[MACE-MPA-0 (machine-learned potential)] tetragonal O6Pb2SnTi (P4mm), (001) biaxial strain, ε = -1%: volume = 14.0 Å³ per atom
[CHGNet 0.3.0+D3(BJ) (machine-learned potential)] orthorhombic N5Ta3: volume = 12.8 Å³ per atom; vs measured: volume = 12.82 Å³/atom (diffraction)
[SevenNet-l3i5 (machine-learned potential)] LiAsF6 (R-3): volume = 13.0 Å³ per atom
[EAM (force field)] NiCuAl2 (R3m) (remark: doubtful: it relaxed to a cell whose proportions differ from the given one's by over 8%): volume = 14.1 Å³ per atom
[LDA] rhombohedral CdPb3S4 (R-3m): volume = 23.2 Å³ per atom
[PET-OMat-S (machine-learned potential)] monoclinic AlGaSb6Tl4 (Pm): volume = 35.9 Å³ per atom
[SevenNet-l3i5 (machine-learned potential)] InLiO (P4/mmm): volume = 13.5 Å³ per atom
[PBE] hexagonal B2Co8LaY (P6/mmm): volume = 12.7 Å³ per atom